Simulation summary

MACE-MPA-0 (machine-learned potential) gives ZnPSe in No. 31 a bulk modulus K of 48 GPa.
PET-MAD-S 1.6+D3(BJ) (machine-learned potential) gives Cs2PbZnF6 in Fm-3m a bulk modulus K of 60 GPa.
GGA-PBEsol predicts that Mg4CdS5 (magnesium cadmium sulfide) in No. 160 has a bulk modulus K of 59 GPa.
GGA-PBEsol predicts that Mg2InN (magnesium indium nitride) in No. 194 has a bulk modulus K of 64 GPa.
GGA-PBEsol gives Ti4CdAg intermetallic in No. 123 a bulk modulus K of 111 GPa.
GGA-PBEsol predicts that Zr2PdGa in P4/mmm has a bulk modulus K of 131 GPa.
GGA-PBEsol predicts that LuSb2O4Cl in No. 123 has a bulk modulus K of 88 GPa.
GGA-PBEsol gives ZnCd2O3 (zinc cadmium oxide) in No. 36 a bulk modulus K of 116 GPa.
PET-OMAD-S (machine-learned potential) gives GaAlAsBi in P3m1 a bulk modulus K of 50 GPa.
GGA-PBEsol gives In2Ga2AlSb5 (indium gallium aluminum antimonide) in No. 160 a bulk modulus K of 47 GPa.
GGA-PBEsol gives Pb4CdSnTe6 in P-3m1 a bulk modulus K of 47 GPa.
GGA-PBEsol gives Nb2CuAl intermetallic in No. 139 a bulk modulus K of 166 GPa.
MACE-MPA-0 (machine-learned potential) predicts that Rh2Cu3 intermetallic in No. 166 has a bulk modulus K of 132 GPa.
GGA-PBEsol predicts that ZrRuSi (zirconium ruthenium silicide) in No. 62 has a bulk modulus K of 196 GPa.
GFN1-xTB (tight binding) predicts that GaAl4As5 (gallium aluminum arsenide) in No. 82 has a bulk modulus K of 65 GPa.
GGA-PBEsol gives ZrRh2Cu in P4/mmm a bulk modulus K of 207 GPa.
MACE-MPA-0 (machine-learned potential) predicts that Ba2SrSc intermetallic in No. 216 has a bulk modulus K of 15 GPa.
PET-OMat-S (machine-learned potential) gives Ba2CaMg6Sb6 (barium calcium magnesium antimonide) in No. 162 a bulk modulus K of 37 GPa.
GGA-PBEsol predicts that In2SnSb (indium tin antimonide) in No. 160 has a bulk modulus K of 46 GPa.
PET-OMAD-S (machine-learned potential) gives Ti3SnO8 (titanium tin oxide) in No. 21 a bulk modulus K of 177 GPa.
In the lab, TiS2 (P-3m1) shows a bulk modulus of 45.9 GPa (by x-ray diffraction under pressure). r²SCAN gives spinel titanium disulphide a bulk modulus K of 54 GPa.
PET-OMat-S (machine-learned potential) predicts that SnSi11 (tin silicide) in No. 115 has a bulk modulus K of 81 GPa.
GGA-PBEsol predicts that Cd3HgZn2Te6 (cadmium mercury zinc telluride) in No. 156 has a bulk modulus K of 44 GPa.
PET-OMat-S (machine-learned potential) predicts that Ca4Cd4SiGe3 in I4mm has a bulk modulus K of 47 GPa.